Calculations on Cr$_2$Rh$_3$ in I4/mmm with the RPA on the volume (on r²SCAN's orbitals) yield an equilibrium volume V$_0$ within the random phase approximation (RPA) of 13.38 Å3/atom.

With the RPA on the volume (on r²SCAN's orbitals), we obtain for face-centered cubic Rh an equilibrium volume V$_0$ within the random phase approximation (RPA) of 13.81 Å3/atom. As measured, Rh (Fm-3m) has a volume of 13.75 Å³/atom (diffraction).

Calculations on Ni4B3 in Pnma with the RPA on the volume (on r²SCAN's orbitals) yield an equilibrium volume V$_0$ within the random phase approximation (RPA) of 8.40 Å3/atom. When it is measured, the volume is 8.36 Å³/atom (diffraction).

With the RPA on the volume (on PBEsol's orbitals), we obtain for Na$_2$Zn$_2$O$_3$ in P4$_3$2$_1$2 an equilibrium volume V$_0$ within the random phase approximation (RPA) of 12.88 Å3/atom. Experimentally, Na2Zn2O3 (P21/c) has a volume of 12.91 Å³/atom (diffraction).

With the RPA on the volume (on r²SCAN's orbitals), we obtain for LiTaO$_2$ in P6$_3$/mmc an equilibrium volume V$_0$ within the random phase approximation (RPA) of 9.45 Å3/atom.

With the RPA on the volume (on r²SCAN's orbitals), we obtain for LiY2TlO in P4/mmm an equilibrium volume V$_0$ within the random phase approximation (RPA) of 19.15 Å3/atom.

Calculations on MgCN$_2$ in R-3m with the RPA on the volume (on r²SCAN's orbitals) yield an equilibrium volume V$_0$ within the random phase approximation (RPA) of 10.86 Å3/atom.

Calculations on bayerite Al(OH)3 in P21/c with the RPA on the volume (on r²SCAN's orbitals) yield an equilibrium volume V$_0$ within the random phase approximation (RPA) of 7.42 Å3/atom.

Calculations on Au$_2$SnSeS$_2$ in Cmc2$_1$ with the RPA on the volume (on r²SCAN's orbitals) yield an equilibrium volume V$_0$ within the random phase approximation (RPA) of 25.62 Å3/atom.

With the RPA on the volume (on r²SCAN's orbitals), we obtain for alpha-quartz SiO$_2$ an equilibrium volume V$_0$ within the random phase approximation (RPA) of 12.63 Å3/atom. Experiment gives it a volume of 12.58 Å³/atom (diffraction).

Calculations on RbCu$_2$I$_3$ in Cmcm with the RPA on the volume (on r²SCAN's orbitals) yield an equilibrium volume V$_0$ within the random phase approximation (RPA) of 33.17 Å3/atom.

With the RPA on the volume (on r²SCAN's orbitals), we obtain for Cs2Li3Br5 in C2/m an equilibrium volume V$_0$ within the random phase approximation (RPA) of 30.19 Å3/atom.